First-principles data

compound  symmetry  case  functional  remark  result  experiment
CaMg2Bi2  P-3m1  -  SevenNet-l3i5+D3(BJ) (machine-learned potential)  -  bulk modulus 40 GPa  bulk modulus = 37 GPa (synchrotron XRD in a diamond anvil cell)
tetragonal CuAlSiSe4  I-4  under biaxial strain of -1.5% in the (001) plane  B3LYP  -  calculated smallest direct gap 3.187 eV  -
tetragonal silver tetrafluoroaurate (AgAuF4)  I4/mcm  -  PBE+D3(BJ)  -  volume 15.3 Å³/atom  volume = 15.12 Å³/atom (diffraction)
monoclinic CrMn2As3  Pm  -  PBE  -  largest spin moment on one atom 2.240 μB  -
cubic Mn6FeCu  Pm-3  -  PET-OMat-S (machine-learned potential)  -  bulk modulus 119 GPa  -
trigonal ordered ZnS0.75Se0.25  P3m1  applied [0001]–[1-100] shear of +2.4%  HSE06@PBE  -  calculated band gap 2.46 eV  -
Co4Mn3Al  Im-3m  -  r2SCAN  -  density of states within about 0.2 eV of the Fermi level 0.534 states/eV per atom; spin polarisation near the Fermi level 80.09 %; largest spin moment on one atom 2.967 μB  -
tetragonal yttrium monoaluminate (YAlO3)  I4/mcm  -  HSE06@PBE  -  calculated smallest direct gap 5.566 eV  -
trigonal lithium hexafluorostannate (Li2SnF6)  P-31m  +0.5% uniaxial strain parallel to [11-20]  SevenNet-0 (machine-learned potential)  -  volume 11.4 Å³/atom  -
wurtzite GaAs  P63mc  +3.6% uniaxial strain along [0001]  Tersoff (force field)  without LO-TO splitting  highest zone-center phonon frequency 342 cm-1  GaAs (P63mc): highest zone-centre phonon = 267 cm⁻¹ (nanostructure, Raman scattering at room temperature)
rhombohedral ordered Sc0.5Al0.5N  R-3m  -  PBE  -  volume 10.0 Å³/atom  -
MoWCo4  P-6m2  -  PET-OMat-S (machine-learned potential)  -  lowest optical phonon at the zone centre (negative if imaginary) -36.39 cm⁻¹  -
rhombohedral BeHg2Zn2Te5  R3m  -  PBE  -  formation energy -0.26 eV/atom  -
Au5Sn  R32  +0.8% biaxial strain in the (10-10) plane  r2SCAN  doubtful  energy relative to the unstrained cell 0.681 meV/atom  -
tetragonal CoZnTe2  P-4m2  keeping the MnZnTe2 lattice  r2SCAN  -  largest spin moment on one atom 2.252 μB  -
V2ZnAl  P4/mmm  -  PBE  -  density of states within about 0.2 eV of the Fermi level 0.727 states/eV per atom; mean Fermi velocity 2.807 10⁵ m/s  -
rhombohedral ordered In0.75Ga0.25Se0.5S0.5  R3m  -  LDA  -  mean electron effective mass 0.09 m_e  -
tetragonal NaMgAs  P4/nmm  under biaxial strain of +1.2% in the (001) plane  PBE+D3(BJ)  -  volume 22.7 Å³/atom  unstrained NaMgAs (P4/nmm): volume = 23.18 Å³/atom (diffraction)
rhombohedral LaLuAl2O6  R32  -  HSE06@PBE  -  calculated smallest direct gap 7.392 eV  -
trigonal Ga5AlP6  P3m1  applied [0001]–[1-100] shear of +2.25%  PBEsol  doubtful: the result may have an error that comes from the set-up or the analysis  hole mass (harmonic mean over directions) 0.251 m_e  -
rhombohedral CdPO3  R3  ε = +2.4% along [0001], all other strain components zero  LDA  doubtful  mean electron effective mass 0.96 m_e  -
orthorhombic GeSiCSn  Pmm2  at a pressure of 16 GPa  PBE+D3  -  density of states within about 0.2 eV of the Fermi level 0.222 states/eV per atom; mean Fermi velocity 9.320 10⁵ m/s  -
ZrSnS2Se2  -  2D slab, biaxial in-plane strain ε = +1%  RPBE  -  ionization energy 6.25 eV  -
orthorhombic Cd5Hg2SeTe6  Imm2  under biaxial strain of +3% in the (001) plane  PET-OMAD-S+D3(BJ) (machine-learned potential)  -  volume 32.5 Å³/atom  -